Computed values

formula; symmetry; system; functional; remark; result; measured
Y2RuNi; #123; Lu_{Y} defect, 1 in 16; DFT-r2SCAN; -; N(E) within ~0.4 eV of EF 0.442 states/eV per atom; -
La2AlSi; #11; (1 0 0) facet, 5.8 Å film; PET-MAD-S 1.6 (machine-learned potential); -; specific surface energy 1.10 J m⁻²; -
CsPdBr3; #15; (1 1 0) facet, 12.7 Å film; DFT-r2SCAN; -; electron affinity (EA) 4.08 eV; -
RhCu3Ga3; P63/m; (0001) surface, 10.3 Å film; DFT-r2SCAN; doubtful; N(E) within ~0.2 eV of EF 0.355 states/eV per atom; -
CaTaGe; #129; (1 0 1) facet, 3.6 Å film; optPBE-vdW; -; N(E) within ~0.2 eV of EF 1.007 states/eV per atom; -
Pd4Cu3Ga; #139; neutral Pd_{Ga} defect, 32-atom cell; mTASK; -; N(E) within ~0.4 eV of EF 0.311 states/eV per atom; -
Ti2W2CN; #119; (1 0 0) facet, 6.3 Å film; DFT-HSE06; doubtful: it includes the strain energy of another functional's geometry; specific surface energy 2.28 J m⁻²; -
SrAuP; #119; (1 0 0) facet, 8.6 Å film; DFT-PBEsol; -; work function 3.20 eV; -
Ga2SeS; Cm; sheet, 2 layers; rVV10; -; calculated bandgap energy 1.33 eV; -
Al6P2As3Sb; #25; neutral Va_{P} defect (site 2 of 2), 24-atom cell, from the pure elements; PBEsol+D3(BJ); doubtful: it includes the strain energy of another functional's geometry; defect formation enthalpy ΔHf 4.04 eV; -
CaRhNiSi2; #119; -; DFT-r2SCAN; -; "a 3.984 Å; unit-cell parameter c 9.978 Å; crystal density 5.407 g/cm^3; average nearest-neighbor distance ⟨dNN⟩ 2.496 Å; minimum nearest-neighbour distance 2.349 Å"; -
K2TlBr3; #71; (0 0 1) facet, 13.9 Å film; DFT-HSE06; -; electron affinity (EA) 1.21 eV; -
Hf3Ti2Sb3; P63/mcm; -; DFT-r2SCAN; -; heat of formation -0.57 eV per atom; -
La3Pt3P2; #63; (0 1 0) facet, 11.0 Å film; rev-vdW-DF2; doubtful: it includes the strain energy of another functional's geometry; specific surface energy 1.20 J m⁻²; -
Hf5S5Se3Te2; #8; -; HSE06+D3(BJ); -; "calculated widest band gap in the vicinity of the Fermi level 0.606 eV; calculated energy gap between occupied and unoccupied states 0.606 eV"; -
Ba4SiGe; #166; neutral Va_{Ba} defect (next to 3 Ge and 1 Si), 24-atom cell; r2SCAN50; doubtful: the run may have ended in a false, metastable or unconverged electronic or spin state; "calculated widest band gap in the vicinity of the Fermi level 0.239 eV; calculated energy gap between occupied and unoccupied states 0.000 eV"; -
CsScCdBr6; #149; (11-20) facet, 14.0 Å film; DFT-PBEsol; -; electron affinity (EA) 4.05 eV; -
K2Ni4Te3Se; Amm2; -; DFT-r2SCAN; -; Se–neighbour distance averaged over the 4 closest atoms 2.366 Å; -
SrNiO3; #62; -; DFT-PBEsol; -; V/N 10.8 Å³/atom; -
Ti2VSi2Ge; #65; (1 0 0) facet, 10.6 Å film; DFT-r2SCAN; -; specific surface energy 1.55 J m⁻²; -
CaInGaF6; #149; neutral H_{i} defect, 27-atom cell; DFT-HSE06; -; maximum host-atom displacement 2.030 Å; -
Pt6Al3In5Si; R3; -; DFT-HSE06; -; "N(E) within ~0.4 eV of EF 0.186 states/eV per atom; ΔE_mix vs. R-3 Pt6In8Si and R-3 Pt6Al8Si 63.68 meV atom⁻¹"; -
Mg3Y3RhAgZn; #174; -; DFT-r2SCAN; -; V/N 22.3 Å³/atom; -
MgHgO2; R-3m; -; DFT-HSE06; -; calculated bandgap energy 3.29 eV; -
La4ZnCd2HgSi4; #5; -; PET-MAD-S 1.6 (machine-learned potential); -; heat of formation -0.61 eV per atom; -
W2Ru3Pt; #1; -; DFT-HSE06; -; V/N 14.5 Å³/atom; -
SrAg2Zn; #160; (11-20) facet, 6.8 Å film; DFT-PBEsol; doubtful: the cells may differ in a second way, such as a distortion that only some of them made, so their differences needn't come from the stated change; N(E) within ~0.2 eV of EF 0.502 states/eV per atom; -
Ta3WSe8; #8; neutral Va_{Se} defect (site 8 of 8), 36-atom cell, from the pure elements; r2SCAN+D3(BJ); -; defect formation enthalpy ΔHf 2.51 eV; -
cubic SrTiO3; -; -; DFT-HSE06; -; "a 3.898 Å; crystal density 5.145 g/cm^3; average nearest-neighbor distance ⟨dNN⟩ 2.110 Å; Ti–neighbour distance averaged over the 6 closest atoms 1.949 Å"; a = 3.905 Å (perovskite, 298 K), density 5.15 g/cm³ (cubic)
FePd3Au; C2/c; -; DFT-r2SCAN; -; "N(E) within ~0.2 eV of EF 0.576 states/eV per atom; spin polarization near the Fermi level -49.79 %; largest local spin magnetic moment μ_spin 3.547 Bohr magnetons"; -
ZrNbO4F; #17; La_{Zr} defect, 1 in 4; DFT-PBEsol; -; substitution energy 2.14 eV; -
orthorhombic perovskite SrSnO3; #62; H_{O} defect (4-fold site), 1 in 24; DFT-HSE06; -; "calculated widest band gap in the vicinity of the Fermi level 3.662 eV; calculated energy gap between occupied and unoccupied states 0.000 eV"; undoped SrSnO3 (Pnma): band gap 4.1 eV